Calculated properties

Compound  Symmetry  System  Method  Volume [Å³ per atom]  observed
potassium lutetium fluoride KLu$_{2}$F$_{7}$  Cmmm, no. 65  -  r²SCAN  16.1  -
Fe-Ir compound Fe$_{3}$Ir$_{2}$  I4/mmm, no. 139  -  r²SCAN  13.2  -
plutonium nickel hydride PuNi$_{5}$H$_{6}$  P3m1, no. 156  -  r²SCAN  8.2  -
K$_{2}$Cr$_{2}$HAsO$_{10}$  P3$_{1}$, no. 144  -  r2SCAN+rVV10  14.9  volume 15.62 Å³/atom (294 K, diffraction)
tetragonal zircon BiVO4  I41/amd  -  PBE  14.8  volume 14.63 Å³/atom (diffraction)
Cs-Mn-Au compound CsMnAu$_{4}$  P-6m2, no. 187  -  r²SCAN  24.2  -
In$_{5}$P$_{3}$S$_{3}$  Pmm2, no. 25  -  r2SCAN+rVV10  26.2  -
Sr3PuN4  Fmm2  -  r²SCAN  17.5  -
B-V$_{2}$O$_{5}$  -  -  PBE+U  10.6  V2O5 (Pmmn): volume 12.91 Å³/atom (diffraction)
As$_{4}$O$_{2}$S$_{3}$  P2$_{1}$/m, no. 11  -  r2SCAN+D4  22.1  -
samarium oxide Sm$_{2}$O$_{3}$  P6$_{3}$, no. 173  -  r²SCAN  16.9  Sm2O3 (C2/m): volume 14.97 Å³/atom (diffraction)
hafnium zirconium chloride HfZrCl$_{8}$  Pma2, no. 28  -  PBE  41.4  -
K2CaFeO4  I-4  -  r2SCAN+rVV10  16.0  -
sodium manganese chromium oxide NaMnCr$_{2}$O$_{6}$  C2/c, no. 15  -  PBE  12.2  -
lithium praseodymium titanium oxide LiPrTiO$_{4}$  P4/nmm, no. 129  -  r²SCAN  12.1  -
YCo4Ge2  P42/mnm  -  r²SCAN  14.1  -
zirconium osmium telluride Zr$_{2}$OsTe$_{2}$  P-3m1, no. 164  -  r2SCAN+rVV10  26.2  -
Cs-Tl-Pb compound Cs$_{2}$Tl$_{2}$Pb  I4/m, no. 87  -  PBE  52.4  -
indium aluminum antimonide In$_{3}$AlSb$_{4}$  I-42m, no. 121  -  r²SCAN  33.6  -
thallium tantalum oxide TlTaO$_{4}$  I4$_{1}$md, no. 109  -  r2SCAN+rVV10  12.9  -
barium gallium tin sulfide BaGa$_{2}$SnS$_{6}$  P1, no. 1  -  HSEsol  23.9  -
Mg3Ti4V2N9  I41/a  no spin  r²SCAN  9.3  -
Fe-Rh compound Fe$_{7}$Rh$_{9}$  Pm-3m, no. 221  -  r²SCAN  13.5  -
K-Au compound KAu  Fm-3m, no. 225  -  r2SCAN+rVV10  35.3  -
Ni$_{3}$SiO$_{5}$  P-31m, no. 162  -  r2SCAN+U  11.8  -
manganese chromium sulfide MnCr$_{2}$S$_{4}$  C2/m, no. 12  -  r²SCAN  17.4  MnCr2S4 (Fd-3m): volume 18.45 Å³/atom (diffraction)
rubidium barium nickel oxide RbBaNiO$_{3}$  P2$_{1}$/m, no. 11  -  HSE06  18.8  -
RbCu2I3  Cmcm  -  r2SCAN+rVV10  33.3  -
W$_{3}$BC  Cmcm, no. 63  -  r²SCAN  11.6  -
tungsten iridium platinum boride W$_{2}$Ir$_{2}$PtB$_{5}$  Imm2, no. 44  -  r²SCAN  10.8  -
Ca3GeN  Pm-3m  -  r2SCAN+rVV10  21.8  volume 21.53 Å³/atom (diffraction)
Ni$_{2}$FeOF$_{5}$  Pmn2$_{1}$, no. 31  -  r2SCAN+U  11.1  -